RuOs in Pmma was studied in r²SCAN, where its shear modulus equals 244 GPa and its Young's modulus equals 603 GPa.
monoclinic lithium nickelate in C2/m was studied in r²SCAN+U, where its shear modulus equals 83 GPa and its Young's modulus equals 207 GPa.
rhombohedral As2 S2 Sn1 in R-3m was studied in r²SCAN+rVV10, where its formation energy equals -0.3 eV/atom.
Within optB86b-vdW, orthorhombic diindium triselenide in Cmc2_1 is found to have a density of 5.91 g/cm³ and an energy above competing phases of -22 meV/atom. When In2Se3 (orthorhombic) is measured, the density is 5.67 g/cm³.
Within r²SCAN, monoclinic S5 Sc4 Si1 Zr2 in C2/m is found to have a magnetic moment of 0.0 μB/atom.
the monoclinic Nb1 O6 Ti1 Y1 (111) surface in P2_1/c was studied in r²SCAN, where its surface energy equals 1.3 J/m2.
Within HSE, monoclinic Pd3 Pt5 Se8 in Pm is found to have a volume of 20 Å³/atom.
trigonal Al1 As2 Ga1 Si2 in P3m1 (temperature: 300) was studied in Boltzmann equation in r²SCAN, where its mean lattice thermal conductivity in r2SCAN at 300 K equals 46.2 W/(m K), its lattice thermal conductivity in its worst direction at 300 K by the Boltzmann equation in r2SCAN equals 34.24 W/(m K), its ratio of the best direction's lattice thermal conductivity to the worst's at 300 K by the Boltzmann equation in r2SCAN equals 1.52, its mean width of the phonons, as a share of their frequency, at 300 K by the Boltzmann equation in r2SCAN equals 0.33 % and its share of the lattice thermal conductivity that is tunnelling between modes at 300 K by the Boltzmann equation in r2SCAN equals 0.29 %.
Within r²SCAN, the C49 titanium disilicide (010) surface is found to have a surface energy of 1.8 J/m2.
Within HSE, TbB3O6 in Ibam (remark: 4f levels left out) is found to have a calculated band gap of 6.9 eV.
Within r²SCAN, tetragonal Ga5 Rh1 in I4/mcm is found to have a phonon-limited resistivity at 300 K along the best direction in r2SCAN of 51.40 μΩ cm, a ratio of the highest to the lowest resistivity by direction in r2SCAN of 1.52, a phonon-limited resistivity at 77 K by Ziman's formula in r2SCAN of 12.93 μΩ cm, a rise of the phonon-limited resistivity with temperature at 300 K in r2SCAN of 0.349 % per K, a Drude lifetime of the electrons at 300 K in r2SCAN of 4.4 fs and a plasma energy in r2SCAN of 4.07 eV.
Within GGA-PBEsol, the tetragonal Al1 Pt2 Sb1 Ti2 (211) surface in I-42d (remark: may be polar) is found to have a surface energy of 1.9 J/m2.
triclinic Bi7 Mo4 O24 Y1 in P1 was studied in r²SCAN, where its shear modulus equals 44 GPa and its Young's modulus equals 104 GPa.
Within r²SCAN, tetragonal Ge1 S4 Zn2 in I-42m is found to have a density of 3.70 g/cm³, an energy above competing phases of 7 meV/atom and a cohesive energy of 3.39 eV/atom.
Within r²SCAN, the orthorhombic Al1 O4 Re1 (010) surface in Cmmm is found to have a work function of 6.2 eV.
Within r²SCAN+rVV10, rhombohedral Bi3 In1 in R-3m is found to have a shear modulus of 18 GPa and a Young's modulus of 48 GPa.
Within r²SCAN+rVV10, cubic Nd3 Se4 in I-43d is found to have a formation energy of -2.2 eV/atom.
the CeMnO3 perovskite (100) surface in Pnma was studied in r²SCAN, where its surface energy equals 1.0 J/m2.
ScAlBr6 in R3 (temperature: 300) was studied in r²SCAN+rVV10, where its lattice thermal conductivity along c at 300 K by the Boltzmann equation in r2SCAN equals 0.67 W/(m K).
Within DD-r²SCANH with spin-orbit coupling, monoclinic Hf2 O3 Se1 in P2_1 is found to have an excess of the least direct gap over the band gap by DD-r2SCANH of 0.13 eV.
orthorhombic Ge1 Os1 S1 in Pmn2_1 was studied in r²SCAN, where its electronic permittivity by r2SCAN equals 16.58.
orthorhombic Ge1 Mn1 Pt1 in Pnma was studied in r²SCAN, where its bulk modulus equals 138 GPa.
Within r²SCAN, the (211) surface of NbNi in Fd-3m (no spin) is found to have a surface energy of 2.5 J/m2.
Within r²SCAN+U, triclinic Ba2 Cu1 O6 Te1 in P-1 is found to have a volume of 14 Å³/atom. In the lab, Ba2 Cu1 O6 Te1 (I4/m) shows a volume of 13.50 Å³/atom (diffraction).